According to PBE, Pd2HgZn (I4/mmm) has a volume of 16 Å³/atom.
At the r2SCAN+rVV10 level, alpha-MnS (Fm-3m) shows a volume of 17 Å³/atom. As measured, it has a volume of 17.82 Å³/atom (diffraction).
At the r²SCAN level, tetragonal O2Zr shows a volume of 11 Å³/atom. In the lab, O2Zr (P42/nmc) shows a volume of 11.16 Å³/atom (diffraction).
According to r²SCAN, BeF5Lu (P4/n) has a volume of 14 Å³/atom.